DFT results

compound  symmetry  case  theory  result  observed
Na2PdH6  Fm-3m  -  DFT (PBEsol)  reciprocal of the direction-averaged inverse hole effective mass 0.937 m_e; VRH shear modulus G 15.84 GPa; E_VRH 38.82 GPa; elastic constant C11 42.67 GPa; elastic constant C12 14.03 GPa  -
Y₂PTe  R-3m, no. 166  -  r2SCAN meta-GGA  bulk resistivity at room temperature 25.6 μΩ-cm  -
CaAuSi₂  P6₃/mmc, no. 194  -  MACE-MPA-0 (machine-learned potential)  elastic constant C11 107.3 GPa; elastic constant C12 121.0 GPa; elastic constant C13 32.74 GPa; elastic constant C33 61.42 GPa; elastic constant C44 20.10 GPa  -
Sr₂AgZn  Amm2, no. 38  -  DFT (PBEsol)  lowest optical-branch frequency at the BZ center (negative for an imaginary mode) 87.52 cm^-1; total EPC strength λ 0.231; electronic mean free path ℓ at 300 K 10.95 nm  -
Zr₈TaW  P-1, no. 2  -  HSE06 hybrid DFT  volume 22.0 A^3/atom  -
Nb₅Mo₃  P4/mmm, no. 123  ε_biax = +2% in the (100) plane  HISS  computed band gap 0.00 eV  -
ordered ZnS₀.₈Se₀.₂  R3m, no. 160  -  HSE06 hybrid DFT  volume 20.6 A^3/atom  -
SrMn₂P₂  P-3m1, no. 164  -  MS0  net spin moment 1.28 μB/atom  -
Mo₃Co₃Al₂  R32, no. 155  -  PET-OMat-S (machine-learned potential)  elastic constant C44 54.51 GPa; Poisson's ratio (Hill) 0.388; vL (polycrystal) 5.651 km/s; polycrystalline shear wave velocity 2.421 km/s; Debye temperature from elastic constants 342.0 K  -
Sc4Sb3Se  Pm-3m  -  DFT-LDA  volume 22.5 A^3/atom  -
TiZn2Sn  P4/mmm  -  r2SCAN meta-GGA  density of states N(E) averaged over approximately EF ± 0.2 eV 0.299 states/eV per atom; mean magnitude of the group velocity on the Fermi surface 6.387 10⁵ m/s; direction-averaged Drude plasma frequency 4.817 eV; unscreened plasma energy in the basal plane 4.878 eV; Drude plasma energy ħω_p along the c axis 4.693 eV; direction-averaged ρλ 16.05 10⁻¹⁶ Ω m²  -
C49 hafnium digermanide  -  -  DFT (PBEsol)  volume 17.4 A^3/atom  volume = 18.03 Å³/atom (diffraction)